First-principles data

| Crystal | Symmetry | Case | Method | Remark | Result | experimental value |
|---|---|---|---|---|---|---|
| WMoO6 | P4cc | - | PET-OMat-S (machine-learned potential) | - | volume 14.1 Å³/atom | - |
| tetragonal GeW₂ | I4/mmm | - | PET-OMAD-S (machine-learned potential) | - | elastic constant C44 85.08 GPa; Poisson's ratio (Hill average) 0.352; longitudinal speed of sound in a polycrystal 4.752 km/s; transverse speed of sound in a polycrystal 2.272 km/s; elastic Debye temperature 307.4 K | - |
| tetragonal BaHfZn₂ | P4/mmm | uniaxial [110] strain of +2% | SevenNet-l3i5 (machine-learned potential) | doubtful: it relaxed to a cell whose proportions differ from the given one's by over 8% | lowest optical phonon at the zone centre (negative if imaginary) 58.67 cm⁻¹ | - |
| Hg2SnS3 | P-3m1 | - | GGA-PBEsol | - | elastic constant C33 98.82 GPa; elastic constant C44 21.34 GPa; Poisson's ratio (Hill average) 0.367; longitudinal speed of sound in a polycrystal 3.590 km/s; transverse speed of sound in a polycrystal 1.645 km/s; elastic Debye temperature 199.6 K | - |
| tetragonal Ba₂SnTiO₆ | P4/mmm | under an applied pressure of 4 GPa | PET-MAD-S 1.6 (machine-learned potential) | - | volume 13.1 Å³/atom | - |
| β-Si3N4 | P63/m | at 7.5 GPa | LDA | - | volume 9.9 Å³/atom | Si3N4 (P63/m) at ambient pressure: volume 10.39 Å³/atom (150 K, diffraction) |
| trigonal ScAlTe₃ | P3m1 | - | LDA | doubtful: the gap is so narrow that the bands may be inverted | hole mass (harmonic mean over directions) 0.513 m_e | - |
| monoclinic Zn₄GeS₆ | Cc | fixed Zn₄SiS₆ cell | GGA-PBEsol | - | mean distance to the nearest neighbour 2.265 Å; mean distance from the Ge site to its 4 nearest neighbours 2.162 Å | - |
| AgInAsCl | P3m1 | +2% biaxial strain in the (0001) plane, other dimensions held | PET-MAD-S 1.6 (machine-learned potential) | without LO-TO splitting | highest zone-center phonon 225 cm-1 | - |
| orthorhombic MgZn₂Te₃ | Imm2 | under biaxial strain of +3% in the (001) plane, other dimensions fixed | HSE06+D3(BJ)-ATM | - | calculated smallest direct gap 2.161 eV | - |
| orthorhombic nickel monosilicide | Pmmn | - | MACE-MPA-0 (machine-learned potential) | doubtful | lowest optical phonon at the zone centre (negative if imaginary) 155.7 cm⁻¹ | - |
| hexagonal Pd₂CuIn | P6̄m2 | - | PET-MAD-S 1.6 (machine-learned potential) | without LO-TO splitting | highest zone-center phonon 200 cm-1 | - |
| rhombohedral NbSSe | R3m | fixed ReSSe cell | PBE+D3(BJ) | - | calculated band gap 0.00 eV | - |
| CdGeSe₂ | - | two-dimensional (2D) nanosheet | GGA-PBEsol | doubtful | electron affinity 5.62 eV | - |
| hexagonal nickel antimonide | - | - | LAK | - | density of states within about 0.2 eV of the Fermi level 0.406 states/eV per atom; mean Fermi velocity 7.595 10⁵ m/s | - |
| β-gallium selenide | - | under +2.25% shear between [11̄00] and [0001] | HSE06@PBE | - | calculated smallest direct gap 1.594 eV | unstrained GaSe (P63/mmc): smallest direct gap 1.97 eV (powder, diffuse reflectance) |
| trigonal WHf₃Se₂Te₆ | P3m1 | fixed WMo₃Se₂Te₆ cell | GGA-PBE | - | density of states within about 0.4 eV of the Fermi level 0.601 states/eV per atom | - |
| CdI2-type platinum diselenide | - | - | LDA (VWN) | - | density of states within about 0.2 eV of the Fermi level 0.258 states/eV per atom; mean Fermi velocity 4.660 10⁵ m/s | - |
| hexagonal Ba₃AsBi | P6₃/mmc | - | GGA-PBE | - | lowest optical phonon at the zone centre (negative if imaginary) -31.22 cm⁻¹ | - |
| rhombohedral AuGaTe₂ | R3̄m | - | PET-OMAD-S (machine-learned potential) | - | shear modulus (Hill average) 28.58 GPa; Young's modulus (Hill average) 76.20 GPa; elastic constant C11 112.5 GPa; elastic constant C12 54.49 GPa; elastic constant C13 63.40 GPa; elastic constant C33 96.89 GPa | - |
| tetragonal RbMn₂AsSe | I4̄m2 | - | LDA | not the ground state | density of states within about 0.2 eV of the Fermi level 1.050 states/eV per atom; spin polarisation near the Fermi level -52.81 %; largest spin moment on one atom 3.558 μB | - |
| rutile tin dioxide | P4₂/mnm | uniaxial [001] strain of +1.5% | LDA | - | hole mass (harmonic mean over directions) 1.366 m_e; energy relative to the unstrained cell 2.476 meV/atom; uniaxial stress, positive in tension 4.302 GPa | - |
| monoclinic W₂MoReSe₈ | Pm | - | LDA | - | volume 20.2 Å³/atom | - |
| tetragonal Zr₂Co₂In | P4/mbm | [100] axis strained by +3%, remaining dimensions unchanged | SevenNet-l3i5 (machine-learned potential) | - | energy relative to the unstrained cell 7.294 meV/atom; uniaxial stress, positive in tension 4.348 GPa | - |
| tetragonal Ti₂CO₂ | I4̄m2 | - | LDA | - | calculated smallest direct gap 0.787 eV | - |
| monoclinic PtCu₃Sn₄ | P2/m | +2% (010) biaxial strain | PET-OMat-S (machine-learned potential) | - | volume 20.1 Å³/atom | - |
| rhombohedral GaScO₃ | R3c | uniaxial [112̄0] strain of +1.6% | GGA-PBE | - | energy relative to the unstrained cell 1.745 meV/atom; uniaxial stress, positive in tension 3.354 GPa | - |
| HfSnS2Se2 | - | sheet | HSE03 | doubtful: this k-mesh is coarse for a metal | ionization potential 6.56 eV | - |
| tetragonal PdAuAg₆ | P4/mmm | -0.8% (001) biaxial strain | EAM (force field) | - | volume 16.5 Å³/atom | - |
| orthorhombic NaSr₂Fe₃O₆ | Fmmm | - | PBE+U | - | volume 14.4 Å³/atom | - |
| rhombohedral B₂AsSb | R3m | uniaxial [0001] strain of +1% | optB88-vdW | - | energy relative to the unstrained cell 1.274 meV/atom; uniaxial stress, positive in tension 2.530 GPa | - |
| tetragonal PbTiO₂Te | P4/mmm | - | GGA-PBEsol | - | formation energy -1.29 eV/atom | - |